ordered W$_{0.25}$Mo$_{0.75}$S$_{2}$ (space group Pmm2) by PBE+D3(BJ) => bulk modulus 63 GPa
Zn4GeSi3N8 (space group P-4), +0.8% biaxial strain in the (110) plane by DFT-r2SCAN => electron effective mass 0.29 m_e
Al3 In3 N4 Sb2 (space group P3m1) by PBE+D3 (remark: doubtful: it includes the strain energy of another functional's geometry) => formation energy -0.55 eV/atom
Ta2Nb4C3 (space group Cm) by SevenNet-0 (machine-learned potential) (remark: without LO-TO splitting) => highest zone-center phonon 618 cm-1
In4 O4 S1 Se1 (space group P$\bar{6}$m2), +0.5% (0001) biaxial strain by AM05 => volume 15.7 Å³/atom
Cu1 Sb1 Te2 (space group P3m1) by DFT (LDA) => volume 29.7 Å³/atom
Li1 Mn6 O13 Ti2 (space group R$\bar{3}$) by DFT-r2SCAN => largest spin moment on one atom 3.930 μB
Mo1 O5 W1 (space group I4mm) by DFT-PBE => formation energy -1.87 eV/atom
H$_{4}$NF phase I, (0001) plane strained biaxially by +1%, remaining dimensions unchanged by DFT-r2SCAN => energy relative to the unstrained cell 0.409 meV/atom, mean in-plane stress, positive in tension 0.636 GPa
Ge1 Ni3 Pd1 Si3 (space group Pm) by PET-OMAD-S (machine-learned potential) => volume 12.9 Å³/atom
Sr (space group Im$\bar{3}$m) by PET-MAD-S 1.6 (machine-learned potential) => bulk modulus 15 GPa [experiment: Sr (Fm-3m): bulk modulus 11.61 GPa]
O6 Pb2 Ta1 Ti1 (space group Fm$\bar{3}$m) by DFT-r2SCAN => volume 12.8 Å³/atom
Cu3Ag3Sn2 (space group Pm), on the lattice of Au3Ag3Sn2 by DFT-PBEsol => mean distance to the nearest neighbour 2.630 Å, mean distance from the Cu site to its 12 nearest neighbours 2.867 Å
In2 N1 Sb1 (space group Cm), uniaxially strained by -2.4% along [100] by DFT-PBEsol => energy relative to the unstrained cell 3.823 meV/atom, uniaxial stress, positive in tension -1.999 GPa
In1 Li1 O2 (space group R$\bar{3}$m) by DFT (LDA) (remark: doubtful: it includes the strain energy of another functional's geometry) => formation energy -1.87 eV/atom
simple cubic Sn by DFT-r2SCAN => volume 28.6 Å³/atom [experiment: Sn (I41/amd): volume 27.05 Å³/atom (diffraction)]
Co12 Nb1 Ti3 (space group Cmmm) by DFT-PBEsol => density of states within about 0.4 eV of the Fermi level 1.264 states/eV per atom
Mo1 S4 V1 (space group P$\bar{6}$m2), uniaxially strained by +1% along [1$\bar{1}$00] by DFT-PBEsol => magnetic moment 0.12 μB/atom
4H-ZnS, +0.8% (10$\bar{1}$0) biaxial strain by Stillinger-Weber (force field) => energy relative to the unstrained cell 0.740 meV/atom, mean in-plane stress, positive in tension 0.726 GPa
Ba1 O6 Sr1 Ti2 (space group P4mm), +2.4% [100] uniaxial strain, lateral dimensions fixed by DFT-PBE => lowest optical phonon at the zone centre (negative if imaginary) -216.3 cm⁻¹
filled skutterudite LaCo$_{4}$Sb$_{12}$ by DFT-PBE => formation energy -0.27 eV/atom
Ca3 P4 (space group Fdd2) by DFT-PBEsol => volume 21.6 Å³/atom
C1 Se1 W1, 2D sheet by DFT-PBE => density of states within about 0.2 eV of the Fermi level 0.306 states/eV per atom
Al2 Ga1 In1 P4 (space group P3m1), P3m1 ordered phase, 40% dissimilar pairs by DFT-PBEsol => lattice constant a 3.922 Å, lattice constant c 12.93 Å, density 3.494 g/cm³, mean distance to the nearest neighbour 2.385 Å
CrB-type CuZr by MACE-MPA-0 (machine-learned potential) => formation energy -0.14 eV/atom
F1 Ni1 P1 Sn1 (space group P4/mmm) by DFT-PBEsol => elastic constant C12 66.85 GPa, elastic constant C13 43.57 GPa, elastic constant C33 323.6 GPa, elastic constant C44 10.50 GPa, largest spin moment on one atom 0.773 μB, Poisson's ratio (Hill average) 0.350
Ag9 In1 Sb1 Sn1 (space group P4mm) by MACE-MPA-0 (machine-learned potential) => volume 19.6 Å³/atom
Mo2 O11 Ta1 V1 (space group R3m), lattice parameters set to TaNbMo$_{2}$O$_{11}$ values by PBE+D3(BJ) => mean distance to the nearest neighbour 1.784 Å, mean distance from the V site to its 6 nearest neighbours 1.900 Å
Cr1 Sb2 W1 (space group P$\bar{3}$m1) by DFT-PBE => density of states at the Fermi level 0.707 states/eV per atom, mean Fermi velocity 2.576 10⁵ m/s, spin polarisation near the Fermi level 60.91 %, largest spin moment on one atom 3.010 μB
C3 Ge2 Si3 Sn2 (space group R3m), (0001) plane strained biaxially by +2%, remaining dimensions unchanged by DFT-PBEsol (remark: doubtful: the k-mesh, or the interpolation on it, may be too coarse) => density of states within about 0.2 eV of the Fermi level 0.083 states/eV per atom
PbAl2SnO6 (space group P4/mmm), at 1.5 GPa by DFT-PBEsol (remark: doubtful) => density of states within about 0.2 eV of the Fermi level 0.194 states/eV per atom
Ge1 Mo3 Nb1 Si3 (space group Pm) by DFT-PBEsol => density 7.414 g/cm³, mean distance to the nearest neighbour 2.513 Å, lattice constant a 5.357 Å, lattice constant b 3.090 Å, lattice constant c 7.275 Å, β of the conventional cell 90.07 °